orthorhombic BaTeSe [Fmmm] by PBEsol (remark: without LO-TO splitting) → highest Γ-point phonon frequency 233 cm-1
orthorhombic SiZrO₄ [Cmmm] by PBEsol (remark: without LO-TO splitting) → highest Γ-point phonon frequency 837 cm-1 [lab value: SiZrO4 (zircon, tetragonal, I41/amd): highest zone-centre phonon 1008 cm⁻¹ (Raman spectroscopy)]
orthorhombic AlCu [Pmmn] by r2SCAN (remark: without LO-TO splitting) → highest Γ-point phonon frequency 356 cm-1
brookite TiO₂ [Pbca], biaxially strained by +3% in the (100) plane by GFN1-xTB (tight binding) (remark: without LO-TO splitting) → highest Γ-point phonon frequency 691 cm-1 [lab value: unstrained TiO2 (rutile, P42/mnm): highest zone-centre phonon 826 cm⁻¹ (Raman)]
rock-salt LiCl [Fm-3m], +3% biaxial strain in the (111) plane, other dimensions held by PBEsol (remark: without LO-TO splitting) → highest Γ-point phonon frequency 170 cm-1 [lab value: LiCl (Fm-3m): highest zone-centre phonon 201 cm⁻¹ (film, far-infrared transmission)]
epsilon-Fe by PBEsol (remark: without LO-TO splitting) → highest Γ-point phonon frequency 341 cm-1
VS2, sheet, +3% biaxial strain in its plane by PBEsol+U (remark: without LO-TO splitting) → highest Γ-point phonon frequency 437 cm-1
tetragonal Sc₂O₂S [I4/mmm] by SevenNet-0 (machine-learned potential) (remark: without LO-TO splitting) → highest Γ-point phonon frequency 600 cm-1
2H-ScCuO₂, biaxially strained by +1.2% in the (10-10) plane by r2SCAN (remark: without LO-TO splitting) → highest Γ-point phonon frequency 720 cm-1
orthorhombic GeSnO₄ [Cmmm], [010] axis strained uniaxially by +1.5% by LDA (remark: without LO-TO splitting) → highest Γ-point phonon frequency 774 cm-1
rhombohedral Al₂Te₃ [R3] by PBEsol (remark: without LO-TO splitting) → highest Γ-point phonon frequency 393 cm-1
orthorhombic TaWSi₄ [Cmmm] by PBEsol (remark: without LO-TO splitting) → highest Γ-point phonon frequency 404 cm-1